Simulation summary

| Crystal | Space group | Case | Theory | Remark | Result | measured |
|---|---|---|---|---|---|---|
| tetragonal In2AsSb | P-4m2 | - | DFT (PBEsol) | doubtful | crystallographic density D_x 5.639 g/cm3 | - |
| L12 Pt3Ga | Pm-3m | +1.5% uniaxial strain along [001] | DFT (PBE) | - | crystallographic density D_x 17.71 g/cm3; average distance from each atom to its closest neighbor 2.771 Å; shortest bond length from Ga to its first coordination sphere 2.771 Å; longest Ga–neighbour distance in the first coordination sphere 2.799 Å; average Poisson strain -0.496 % | - |
| LiAgGa2Si2 | P-3m1 | - | DFT (PBE) | - | crystallographic density D_x 4.805 g/cm3; average distance from each atom to its closest neighbor 2.578 Å | - |
| monoclinic Ta2V3CN4 | Cm | - | DFT (PBEsol) | - | crystallographic density D_x 10.23 g/cm3; average distance from each atom to its closest neighbor 2.076 Å; a-axis length 7.332 Å; b 2.842 Å; cell length c 9.512 Å; ∠(a, c) of the conventional cell 107.4 deg | - |
| defect chalcopyrite CdIn2Te4 | - | - | DFT-LDA | - | crystallographic density D_x 6.063 g/cm3; average distance from each atom to its closest neighbor 2.786 Å; a-axis length 6.161 Å; cell length c 12.30 Å; mean bond length between the In site and its 4 nearest neighbours 2.790 Å | density = 5.9 g/cm³ (defect chalcopyrite), a = 6.205, c = 12.401 Å (X-ray diffraction) |
| Au4Ni2Pd3Sb3 | P3m1 | - | DFT (PBE) | - | crystallographic density D_x 10.90 g/cm3; average distance from each atom to its closest neighbor 2.594 Å; a-axis length 4.165 Å; cell length c 16.12 Å; average distance from the Ni site to its first coordination shell 2.487 Å | - |
| cubic Co3InN | Pm-3m | ferromagnetic (111) planes stacked antiferromagnetically | DFT (PBEsol) | - | crystallographic density D_x 9.377 g/cm3; average distance from each atom to its closest neighbor 2.047 Å | - |
| cubic In4AsSb3 | P-43m | - | DFT (PBEsol) | - | crystallographic density D_x 5.665 g/cm3; average distance from each atom to its closest neighbor 2.729 Å; a-axis length 6.412 Å; mean bond length between the In site and its 4 nearest neighbours 2.778 Å | - |
| tetragonal La2AlFeO6 | P4/mmm | - | DFT (PBE) | - | crystallographic density D_x 6.715 g/cm3; average distance from each atom to its closest neighbor 2.066 Å; a-axis length 3.825 Å; cell length c 7.719 Å; mean bond length between the Al site and its 6 nearest neighbours 1.907 Å | - |
| monoclinic CoSb2 | P21/c | - | DFT (PBEsol) | - | crystallographic density D_x 8.562 g/cm3; average distance from each atom to its closest neighbor 2.501 Å; a-axis length 6.438 Å; b 6.323 Å; cell length c 6.479 Å; ∠(a, c) of the conventional cell 117.2 deg | density = 8.34 g/cm³ (300 K), a = 6.508, b = 6.388, c = 6.543 Å (powder, on the paper's own axes) |
| face-centered cubic Ta | - | - | DFT (PBE) | - | crystallographic density D_x 15.95 g/cm3; average distance from each atom to its closest neighbor 2.987 Å; a-axis length 4.224 Å; d_min(Ta–any atom) 2.987 Å | Ta (Im-3m): density = 16.68 g/cm³ (298 K, from structural data) |
| tetragonal In2ScAlN4 | I-42m | - | DFT (PBE) | - | crystallographic density D_x 5.257 g/cm3; average distance from each atom to its closest neighbor 2.013 Å; a-axis length 4.876 Å; cell length c 9.501 Å; mean bond length between the Sc site and its 4 nearest neighbours 2.117 Å | - |
| tetragonal KGe2Br5 | I4/mcm | - | r2SCAN meta-GGA | - | crystallographic density D_x 3.916 g/cm3; average distance from each atom to its closest neighbor 2.679 Å; a-axis length 8.344 Å; cell length c 14.22 Å; mean bond length between the Ge site and its 8 nearest neighbours 3.185 Å | - |
| nordenskiöldine (CaB2SnO6) | - | - | DFT (PBE) | - | crystallographic density D_x 4.019 g/cm3; average distance from each atom to its closest neighbor 1.559 Å; a-axis length 4.919 Å; cell length c 16.35 Å; mean bond length between the Ca site and its 6 nearest neighbours 2.400 Å | density = 4.2 g/cm³ (nordenskiöldine, dolomite type, natural mineral), a = 4.86, c = 15.95 Å |
| trigonal Mn2PCl | P3m1 | - | rev-vdW-DF2 | - | crystallographic density D_x 3.656 g/cm3; average distance from each atom to its closest neighbor 2.319 Å; a-axis length 3.839 Å; cell length c 6.274 Å; mean bond length between the Cl site and its 3 nearest neighbours 2.442 Å | - |
| tetragonal Mo4O5 | I4/m | - | DFT (PBE) | doubtful: the cell's symmetry or starting geometry may have kept it from a lower structure | crystallographic density D_x 7.695 g/cm3; average distance from each atom to its closest neighbor 2.110 Å; a-axis length 6.963 Å; cell length c 4.128 Å; mean bond length between the Mo site and its 6 nearest neighbours 2.159 Å | - |
| RuAl3 | P-6m2 | - | DFT (PBEsol) | - | crystallographic density D_x 5.010 g/cm3; average distance from each atom to its closest neighbor 2.604 Å; a-axis length 2.875 Å; cell length c 8.431 Å; mean bond length between the Ru site and its 6 nearest neighbours 2.521 Å | - |
| tetragonal Pb2SnRuO6 | P4/mmm | - | DFT-LDA | - | crystallographic density D_x 9.832 g/cm3; average distance from each atom to its closest neighbor 2.122 Å; a-axis length 3.910 Å; cell length c 8.068 Å; mean bond length between the Ru site and its 6 nearest neighbours 1.963 Å | - |
| trigonal PbHfCO | P3m1 | - | rev-vdW-DF2 | - | crystallographic density D_x 9.254 g/cm3; average distance from each atom to its closest neighbor 2.161 Å; a-axis length 3.675 Å; cell length c 6.347 Å; mean bond length between the Hf site and its 4 nearest neighbours 2.147 Å | - |
| tetragonal Nb4N3 | - | - | DFT (PBEsol) | - | crystallographic density D_x 8.429 g/cm3; average distance from each atom to its closest neighbor 2.155 Å; a-axis length 4.359 Å; cell length c 8.576 Å; average distance from the Nb site to its first coordination shell 2.171 Å | a = 4.382, c = 8.632 Å (tetragonal ordered); NbN0.75 (alloy, tetragonal, I4/mmm): density = 8.32 g/cm³ (300 K, 42.9 at.% N) |
| monoclinic Hf4PtZn | C2/m | - | DFT-LDA | - | crystallographic density D_x 14.72 g/cm3; average distance from each atom to its closest neighbor 2.816 Å; a-axis length 11.22 Å; b 3.209 Å; cell length c 6.352 Å; ∠(a, c) of the conventional cell 106.0 deg | - |
| InP | - | under biaxial strain of +1% in the (001) plane | DFT (PBE) | - | crystallographic density D_x 4.535 g/cm3; average distance from each atom to its closest neighbor 2.588 Å; shortest bond length from P to its first coordination sphere 2.588 Å; longest P–neighbour distance in the first coordination sphere 2.588 Å; strain perpendicular to the (001) plane -1.063 % | unstrained InP (F-43m): density = 4.79 g/cm³ (theoretical density) |
| SrZrC4 | C2/m | - | DFT (PBEsol) | - | crystallographic density D_x 4.580 g/cm3; average distance from each atom to its closest neighbor 1.690 Å; a-axis length 7.303 Å; b 3.561 Å; cell length c 7.170 Å; ∠(a, c) of the conventional cell 118.1 deg | - |
| monoclinic CdCu4O5 | Cm | - | DFT (PBEsol) | - | crystallographic density D_x 6.277 g/cm3; average distance from each atom to its closest neighbor 1.952 Å; a-axis length 10.91 Å; b 3.347 Å; cell length c 7.923 Å; ∠(a, c) of the conventional cell 125.2 deg | - |
| trigonal ScGa2Al3N6 | P3m1 | - | DFT (PBEsol) | - | crystallographic density D_x 4.249 g/cm3; average distance from each atom to its closest neighbor 1.926 Å; a-axis length 3.172 Å; cell length c 15.67 Å; mean bond length between the Ga site and its 4 nearest neighbours 1.945 Å | - |
| rock-salt HfN | Fm-3m | - | DFT-LDA | - | crystallographic density D_x 14.37 g/cm3; average distance from each atom to its closest neighbor 2.232 Å; a-axis length 4.464 Å; mean bond length between the N site and its 6 nearest neighbours 2.232 Å | density = 13.94 g/cm³ (cubic, theoretical (X-ray) density), a = 4.52 Å (experimental value quoted from Structure Reports) |
| Ti3AlN4 | P3m1 | - | DFT (PBEsol) | - | crystallographic density D_x 4.076 g/cm3; average distance from each atom to its closest neighbor 1.933 Å; a-axis length 3.200 Å; cell length c 10.41 Å; mean bond length between the Ti site and its 4 nearest neighbours 1.972 Å | - |
| monoclinic HfTaSe4 | C2/m | - | PBE+D3(BJ) | - | crystallographic density D_x 8.334 g/cm3; average distance from each atom to its closest neighbor 2.614 Å; a-axis length 13.65 Å; b 3.561 Å; cell length c 6.200 Å; ∠(a, c) of the conventional cell 116.8 deg | - |
| trigonal PbSi3Ge4 | P3m1 | - | DFT (PBE) | - | crystallographic density D_x 4.952 g/cm3; average distance from each atom to its closest neighbor 2.469 Å; a-axis length 4.065 Å; cell length c 13.64 Å; mean bond length between the Pb site and its 4 nearest neighbours 2.685 Å | - |
| monoclinic Ag2BiSbS4 | C2/m | - | DFT (PBEsol) | - | crystallographic density D_x 6.744 g/cm3; average distance from each atom to its closest neighbor 2.723 Å; a-axis length 12.49 Å; b 3.954 Å; cell length c 6.846 Å; ∠(a, c) of the conventional cell 100.6 deg | - |
| Pd2RuIrGe2 | P-6m2 | - | DFT (PBEsol) | - | crystallographic density D_x 12.61 g/cm3; average distance from each atom to its closest neighbor 2.541 Å; a-axis length 4.242 Å; cell length c 5.503 Å; mean bond length between the Ir site and its 11 nearest neighbours 2.704 Å | - |
| cubic BaTiO3 | - | under biaxial strain of -1.6% in the (001) plane | DFT (PBE) | - | crystallographic density D_x 6.039 g/cm3; average distance from each atom to its closest neighbor 2.158 Å; shortest bond length from O to its first coordination sphere 1.982 Å; longest O–neighbour distance in the first coordination sphere 2.039 Å; strain perpendicular to the (001) plane 1.223 % | unstrained BaTiO3 (cubic, Pm-3m): density = 6.02 g/cm³ |